According to PBE+D3(BJ), TaNbS4 (space group P63/mmc) has a formation energy of -1.18 eV per atom.

At the DFT (PBE) level, B2 AlCo (space group Pm-3m) (remark: doubtful) shows a lattice constant a of 2.852 Å, a density of 6.151 g/cm³, a mean distance to the nearest neighbour of 2.470 Å and a mean distance from Al to its 8 nearest neighbours of 2.470 Å. When it is measured, a = 2.86 Å and the density is 6.14 g/cm³ (B2, from lattice parameters).

According to PET-OMat-S (machine-learned potential), the (001) surface of Ni2AuSn (space group Cmcm) (6.5 Å film) has a surface energy of 1.03 J/m².

According to DFT (PBE), a Na2MnCl4(010) slab (space group Pbam) (t_film = 6.0 Å) has a largest spin moment on one atom of 4.339 μB.

At the DFT (PBE) level, In4AsP3 (space group Amm2) shows a highest zone-centre vibration of the computed cell of 303.4 cm⁻¹.

At the rev-vdW-DF2 level, a (311) film of Au (about 9 Å thick, with Al for the outermost Au) shows a work function of 4.81 eV.

At the DFT (PBE) level, NaNbO2 (space group P63/mmc) shows a lattice constant a of 2.978 Å, a lattice constant c of 11.68 Å, a density of 5.473 g/cm³, a mean distance to the nearest neighbour of 2.210 Å and a shortest distance between two atoms of 2.160 Å. Experimentally, it has a = 2.955, c = 11.647 Å (diffraction).

At the DFT-LDA level, a 2D slab of MoReS2Se2 (space group Cm) (2L) (remark: doubtful) shows a work function of 4.70 eV.

According to DFT-LDA, the (010) surface of In2GaSb3 (space group Imm2) (20.3 Å film) (remark: doubtful: the gap is so narrow that the bands may be crossed or inverted) has a calculated band gap of 0.06 eV.

According to PBE+D3(BJ), Ta2Mo2SSe7 (space group P3m1) has a density of states within about 0.4 eV of the Fermi level of 0.367 states/eV per atom.

At the HSE06@PBE level, a SnSiO4(100) slab (space group P-421m) (t_film = 4.5 Å) shows a calculated band gap of 4.31 eV.

According to HSE06@PBE, neutral Ga_Al (next to 1 As and 3 P) in GaAl2PAs2 (space group P3m1) (24-atom simulation cell) has a calculated widest gap near the Fermi level of 1.941 eV and a calculated gap between filled and empty levels of 1.941 eV.

At the DFT (PBEsol) level, In2Ga2AlP5 (space group Imm2) shows a volume of 22.1 Å³ per atom.

At the r²SCAN+rVV10 level, a RuNiSi2(100) slab (space group Pmn21) (t_film = 9.0 Å) (remark: doubtful: it includes the strain energy of another functional's geometry) shows a surface energy of 2.45 J/m².

According to revPBE+SOC, Ga2AlPAs2 (space group P3m1) has a hole mass (harmonic mean over directions) of 0.151 m_e.

According to PBE+D3(BJ), a sheet of VTeSe (space group P3m1) (2 layers) has a net magnetic moment of 0.27 μB per atom.

According to PBE+U, CsRbNi2Cl6 (space group P-6m2) has a largest spin moment on one atom of 1.742 μB.

According to DFT (PBE), PtCu2Al2 (space group C2/m) has a lattice constant a of 8.064 Å, a lattice constant b of 3.815 Å, a lattice constant c of 5.870 Å, a density of 9.123 g/cm³, a mean distance to the nearest neighbour of 2.572 Å and a β of the conventional cell of 130.7 °.

According to rev-vdW-DF2, a 2D slab of romarchite (SnO) (layer count 1) has an electron affinity of 2.57 eV. Measurements on SnO (P4/nmm) find an electron affinity of 3.8 eV (printed film about 4 nm thick, UPS).

According to TPSS, Sb_Sn (4-fold site) in SnCSi (space group P3m1) (substituted fraction x = 1/8) (remark: doubtful: it includes the strain energy of another functional's geometry) has a substitution energy of 1.33 eV.

At the DFT (PBEsol) level, a (0001) slab of AuAg3 (≈9 Å thick, Ag → Pt substitution at the outermost Ag sites) shows a mean distance to the nearest neighbour of 2.813 Å, a height between the outermost atoms of 7.085 Å and a distance from a replaced site to the nearest atom of the rest of the film of 2.806 Å.

At the DFT-LDA level, In2GaAl2As5 (space group R3m) (remark: doubtful: it includes the strain energy of another functional's geometry) shows a formation energy of -0.30 eV per atom.

According to HSE06 hybrid DFT, a 2D slab of rhombohedral BiI3 (layer count 1) (remark: doubtful: the k-points may have missed a band edge, or a crossing of bands) has an ionization potential of 7.08 eV. Measurements on BiI3 (R-3) find an ionisation energy of 6.3 eV (film, ultraviolet photoelectron spectroscopy).

At the MACE-MPA-0 (machine-learned potential) level, a neutral Cu vacancy in IrCuAl2 (space group Cmme) (32-atom cell, from the pure elements) shows a formation energy of 0.91 eV.